1. zinc-blende SiGe, -0.5% biaxial strain in the (001) plane: Tersoff (force field) (remark: without LO-TO splitting) highest zone-center phonon frequency 451 cm⁻¹ [experimental value: Si0.5Ge0.5 (diamond-type random alloy, Fd-3m): highest zone-centre phonon = 490 cm⁻¹ (film, 300 K, Raman scattering)]
2. rhombohedral Ge3Si3N8 in R3, No. 146: DFT-PBEsol (remark: without LO-TO splitting) highest zone-center phonon frequency 902 cm⁻¹
3. AlGa2P3 in I-4m2, +2% biaxial strain in the (001) plane: DFT-PBEsol (remark: without LO-TO splitting) highest zone-center phonon frequency 429 cm⁻¹
4. InAl3Sb4 in Pmm2, -2.25% biaxial strain in the (100) plane: DFT-PBE (remark: without LO-TO splitting) highest zone-center phonon frequency 325 cm⁻¹
5. hexagonal Y2SSe2 in P-6m2, No. 187, +1% biaxial strain in the (0001) plane: DFT-PBEsol (remark: without LO-TO splitting) highest zone-center phonon frequency 361 cm⁻¹
6. orthorhombic BiTaSe4 in Cmmm, No. 65: DFT-PBEsol (remark: without LO-TO splitting) highest zone-center phonon frequency 233 cm⁻¹
7. GaAl2AsSb2 in Imm2, at 6 GPa: DFT-r2SCAN (remark: without LO-TO splitting) highest zone-center phonon frequency 392 cm⁻¹
8. monoclinic Ge4SSeTe2 in P2/m, No. 10: PET-OMat-S (machine-learned potential) (remark: without LO-TO splitting) highest zone-center phonon frequency 172 cm⁻¹
9. trigonal GaAlN2 in P3m1, No. 156, -1.6% biaxial strain in the (0001) plane: DFT-PBE (remark: without LO-TO splitting) highest zone-center phonon frequency 698 cm⁻¹
10. PbSi5C5Sn in Cm: PET-OMat-S (machine-learned potential) (remark: without LO-TO splitting) highest zone-center phonon frequency 737 cm⁻¹
11. cubic Ba2TiPbO6 in Fm-3m, No. 225: DFT-PBEsol (remark: without LO-TO splitting) highest zone-center phonon frequency 722 cm⁻¹
12. K5AgSe3 in P-62m: PET-MAD-S 1.6 (machine-learned potential) (remark: without LO-TO splitting) highest zone-center phonon frequency 172 cm⁻¹
13. Ti4Co3Ni5Sn4 in P-43m: SevenNet-0 (machine-learned potential) (remark: without LO-TO splitting) highest zone-center phonon frequency 212 cm⁻¹
14. monoclinic GeSi2O6 in C2, No. 5, +3% shear strain between [010] and [100]: DFT-PBEsol (remark: without LO-TO splitting) highest zone-center phonon frequency 1091 cm⁻¹
15. orthorhombic CrTaO4 in Cmmm, No. 65, -3% biaxial strain in the (001) plane, other dimensions held: MACE-MPA-0 (machine-learned potential) (remark: without LO-TO splitting) highest zone-center phonon frequency 882 cm⁻¹
16. orthorhombic TaNb2C3 in Immm, No. 71, +1% biaxial strain in the (001) plane: DFT (LDA) (remark: without LO-TO splitting) highest zone-center phonon frequency 651 cm⁻¹